Computed values

With HSE06@PBE, we obtain for KNaGeAs2 [Ima2] (-1% biaxial strain in the (001) plane) a computed minimum vertical band gap of 1.370 eV.

Calculations on CdHg₃S₃Se [Amm2, orthorhombic] with HSE06 yield a computed minimum vertical band gap of 0.506 eV.

When unstrained BaTiO3 (tetragonal, P4mm) is measured, the smallest direct gap is 3.05 eV (single crystal, 298 K, from k^2 extrapolation, optical absorption edge). With HSEsol, we obtain for orthorhombic perovskite BaTiO₃ (+2% strain applied along the [010] axis) a computed minimum vertical band gap of 4.545 eV.

With PBE+D3(BJ), we obtain for Hf2S3Se [P3m1] (+3% biaxial strain in the (0001) plane, other dimensions held) a computed minimum vertical band gap of 1.448 eV.

Calculations on In₃Ga₂P₄As [R3m, rhombohedral] (+0.75% strain applied along the [0001] axis) with PBE yield a computed minimum vertical band gap of 0.254 eV.

Calculations on RuAsSb [Pmn21] with rev-vdW-DF2 (remark: doubtful: the gap is so narrow that the bands may be crossed or inverted) yield a computed minimum vertical band gap of 0.440 eV.

Calculations on CdSc₂O₄ [Fd3̄m, cubic] (constrained to the CdGa₂O₄ lattice) with PBE yield a computed minimum vertical band gap of 3.374 eV.

Experimentally, ZrO2 (tetragonal, P42/nmc) has a smallest direct gap of 5.87 eV (film, nanostructure, 5 nm layers in Al2O3 nanolaminate, Al2O3 absorption subtracted, optical transmission and reflection). Calculations on ZrO₂ [P4₂/nmc, tetragonal] (ε = -2.25% along [110], all other strain components zero) with HSE06@PBE yield a computed minimum vertical band gap of 6.152 eV.

When Zn0.6Mg0.4O (alloy, wurtzite, P63mc) is measured, the optical gap is 4.35 eV (film, 298 K, direct-gap plot, excitonic edge, barrier layer, optical transmittance). Calculations on Mg₂Zn₃O₅ [Imm2, orthorhombic] (-4.5% strain applied along the [100] axis) with PBE yield a computed minimum vertical band gap of 1.430 eV.

Calculations on Al2AsP [R3m] (+1% biaxial strain in the (11-20) plane) with AM05 yield a computed minimum vertical band gap of 2.083 eV.

Calculations on a sheet of Cd3ZnBr8 (on the lattice of Cd3ZnCl8) with HSE06@PBE yield a computed minimum vertical band gap of 4.657 eV.

Calculations on In₄PAs₃ [Amm2, orthorhombic] with HSEsol yield a computed minimum vertical band gap of 0.288 eV.

With r²SCAN, we obtain for In₂ScLaO₆ [P6̄m2, hexagonal] a computed minimum vertical band gap of 2.021 eV.

Experiment gives MgZn3O4 (alloy, P63mc) a band gap of 3.83 eV (film, optical absorption). Calculations on MgZn₃O₄ [P3m1, trigonal] (-3% strain applied along the [0001] axis) with LDA yield a computed minimum vertical band gap of 1.205 eV.

Experimentally, GaP0.2As0.8 (alloy, F-43m) has a band gap of 1.65 eV (300 K, direct, electroreflectance). Calculations on Ga₅PAs₄ [R3m, rhombohedral] with PBE0 yield a computed minimum vertical band gap of 2.116 eV.

With HSE06@PBE, we obtain for parascandolaite (KMgF₃) (+3% (001) biaxial strain) a computed minimum vertical band gap of 9.465 eV.